Simulation summary

Crystal; Space group; Case; Functional; Remark; Result; lab value
WHfS₄; #35; -; vdW-DF3-opt1; -; cell volume per atom 19.5 Å³/atom; -
Sc₄NiPt₃Cu₄Sn₄; #215; +1% isotropic strain within the (001) plane; PET-OMat-S (machine-learned potential); -; "strain energy E_s 0.485 meV/atom; average in-plane normal stress (+ tensile, − compressive) 0.448 GPa"; -
CrPt3Se8; C2/m; -; r2SCAN+rVV10; -; "a-axis length 10.44 Å; b 7.430 Å; c-axis length 8.282 Å; D_calc 8.448 g/cm³; mean nearest-neighbour distance 2.513 Å; conventional-cell β 129.0 °"; -
Ir₃Pt₂Al₅; #123; -2% isotropic strain within the (001) plane; r2SCAN; -; "a-axis length 2.871 Å; c-axis length 16.59 Å; D_calc 13.38 g/cm³; mean nearest-neighbour distance 2.601 Å; minimum first-shell distance around Pt 2.658 Å; longest Pt–neighbour distance in the first coordination sphere 3.433 Å"; -
Ag₄Hg₂Sn₂SeS₃Te₄; #8; at 2 gigapascals; PBE0; -; calculated direct gap E_g,dir 1.437 eV; -
Co₂WSi₂; #139; -; RPA@PBEsol; doubtful: it includes the strain energy of another functional's geometry; formation energy from the elements -0.02 eV per atom; -
CoNiPt₂; #187; -; EAM (force field); -; lowest zone-center optical phonon frequency (negative if imaginary) 34.38 cm^-1; -
Ba₂TcSe₄; #139; -; SevenNet-l3i5 (machine-learned potential); doubtful: it relaxed to a cell whose proportions differ from the given one's by over 8%; "elastic constant C44 6.25 GPa; Poisson's ratio ν_H in the Hill approximation 0.358; polycrystalline longitudinal elastic wave velocity v_l 3.133 km s⁻¹; v_t (polycrystal) 1.474 km s⁻¹; Debye characteristic temperature from elastic data 159.9 K"; -
Sr₂TeCl₂; #166; -; DD-PBE0; -; calculated direct gap E_g,dir 4.667 eV; -
alpha-tetrathiafulvalene (C6H4S4); P21/c; -; r2SCAN+D3(BJ); -; "a-axis length 7.257 Å; b 3.894 Å; c-axis length 13.67 Å; D_calc 1.789 g/cm³; mean nearest-neighbour distance 1.307 Å; conventional-cell β 100.8 °"; a = 7.364, b = 4.023, c = 13.922 Å (295 K, X-ray diffraction, on the paper's own axes)
NbW₇; #123; ε_[110] = +2.4%, uniaxial; GFN1-xTB (tight binding); -; cell volume per atom 16.8 Å³/atom; -
AlGaP₂Te₄Se₄; #1; ε_[100] = -0.5%, uniaxial; HISS; -; calculated energy band gap 1.72 eV; -
Sn₅SiGe₆; #156; -; GFN1-xTB (tight binding); -; incompressibility 62 GPa; -
1T-PtS2; P-3m1; +2.25% shear strain between [1-100] and [0001]; rMGGAC; -; calculated direct gap E_g,dir 1.353 eV; -
BaScLiSSe₂; #63; -; r2SCAN; -; formation energy from the elements -2.09 eV per atom; -
ZnO; #186; -; LC-ωPBE; -; calculated energy band gap 7.63 eV; ZnO (hexagonal, P63mc): band gap 3.35 eV